First-principles data

Crystal, Symmetry, Case, Method, Remark, Result, expt.
orthorhombic Sc3CoPd2Ag3Zn3, Imm2, -, DFT (r2SCAN), -, formation enthalpy -0.4 eV per atom, -
orthorhombic SrCaAuAg, Amm2, -, DFT (PBEsol), -, formation enthalpy -0.5 eV per atom, -
AlB2-type VB2, P6/mmm, +3% uniaxial strain along [0001], DFT (PBEsol), -, lowest ω_opt(Γ) (< 0 if imaginary) 467.3 cm-1, -
monoclinic TlCu3O2, P2, -, DFT (PBEsol), -, formation enthalpy -0.4 eV per atom, -
monoclinic Ag2HgSnS3Se, Cm, -, LAK, -, formation enthalpy -0.3 eV per atom, -
monoclinic Sr2Nb2O7, C2/m, -, DFT (r2SCAN), doubtful, effective mass of electrons 2.24 m_0, -
tetragonal MoRh3Al2, P4/mmm, -, hybrid DFT (HSE06), -, C33 399.6 GPa; C44 163.2 GPa; Poisson's ratio (Voigt–Reuss–Hill average) 0.254; polycrystalline P-wave velocity 6.848 km s⁻¹; vt (polycrystal) 3.933 km s⁻¹; elastic-constant Debye temperature TD 547.0 K, -
YRuIr, Imma, -1.5% biaxial strain in the (001) plane, DFT (PBEsol), -, V/N 17 Å³/atom, -
orthorhombic TaSi, Pnma, uniaxial strain ε = -0.5% along [001], DFT (r2SCAN), -, longest Ta–neighbour distance in the first coordination sphere 2.683 Å; average strain perpendicular to the loading direction 0.159 %, -
orthorhombic Nb4TiN5, Amm2, -, DFT (PBEsol), -, incompressibility 322 GPa, -
ZrTaSnS6, P3m1, at 2 GPa, DFT (LDA), -, electronic DOS in a window of about ±0.2 eV centered on the Fermi energy 0.271 states/eV per atom, -
tetragonal MgSO4, I4_1/amd, -, SG4, -, V/N 10 Å³/atom, "MgSO4 (Pnma): volume 11.39 Å³/atom (300 K, diffraction)"
triclinic Bi2In2S5O, P1, "-2.25% biaxial strain parallel to (010), zero out-of-plane strain", DFT (r2SCAN), -, lowest ω_opt(Γ) (< 0 if imaginary) 43.26 cm-1; ⟨ε∞⟩ 9.065; static refractive index n(0) averaged over directions 3.011, -
orthorhombic La5YSnSiC2, Immm, -, PET-MAD-S 1.6 (machine-learned potential), doubtful: the cell and its end members may not have kept one structure, ΔE_mix vs. Fm-3m Y6SnSiC2 and Fm-3m La6SnSiC2 9.711 meV/atom, -
CsGaTe2, C2, -, DD-PBE0, -, computed electronic band gap 3.0 eV, -
cubic TiPtSi, F-43m, +3% (110) biaxial strain, DFT (PBEsol), -, V/N 17 Å³/atom, -
tetragonal Al2PtPd, P4/mmm, -, optB88-vdW, -, formation enthalpy -0.9 eV per atom, -
monoclinic NbW2S4Te2, Cm, -, rVV10, without LO-TO splitting, highest-frequency Γ mode without LO–TO splitting 371 cm-1, -
orthorhombic MgPb4Se3S2, Immm, -, PBE0, doubtful: it includes the strain energy of another functional's geometry, ΔE_mix vs. Immm MgPb4S5 and Immm MgPb4Se5 11.27 meV/atom, -
orthorhombic WGe2, Fddd, -, MS2, -, electronic DOS in a window of about ±0.2 eV centered on the Fermi energy 0.453 states/eV per atom, -
NaCl-type GaTe, -, -, HISS, -, V/N 25 Å³/atom, GaTe (C2/m): volume 29.94 Å³/atom (diffraction)
tetragonal LiAsN2, I-42d, -, PET-MAD-S 1.6 (machine-learned potential), -, V/N 11 Å³/atom, -
tetragonal TiRh2Cu, P4/mmm, -, DFT (PBEsol), -, bulk resistivity at room temperature 31 uOhm cm, -
Hf2Ti2Al3, P6/mmm, -, mBEEF, -, electronic DOS in a window of about ±0.2 eV centered on the Fermi energy 0.478 states/eV per atom, -